DFT results

formula  symmetry  system  method  remark  result  observed
WV3O8  Pmmm  -  PET-OMat-S (machine-learned potential)  doubtful: it relaxed to a cell whose proportions differ from the given one's by over 8%  lowest q = 0 optical phonon frequency ν_opt (minus sign if imaginary) 82.80 cm-1  -
WZ InP  -  1.5 GPa  PET-MAD-S 1.6 (machine-learned potential)  -  lowest q = 0 optical phonon frequency ν_opt (minus sign if imaginary) 51.66 cm-1  -
calcium zinc nitride Ca2ZnN2  I4/mmm, tetragonal  +1.2% [110] uniaxial strain  PBE  -  lowest q = 0 optical phonon frequency ν_opt (minus sign if imaginary) 146.8 cm-1  -
scandium nitride ScN  P6_3mc, hexagonal  in the unit cell of GaN  PBEsol  -  lowest q = 0 optical phonon frequency ν_opt (minus sign if imaginary) 121.4 cm-1; average ε∞ 6.913; orientationally averaged refractive index in the long-wavelength limit 2.629; birefringence Δn (ne − no) 0.057  ScN (Fm-3m): electronic permittivity = 8.3 (film, spectroscopic ellipsometry); unstrained ScN (Fm-3m): refractive index = 2.46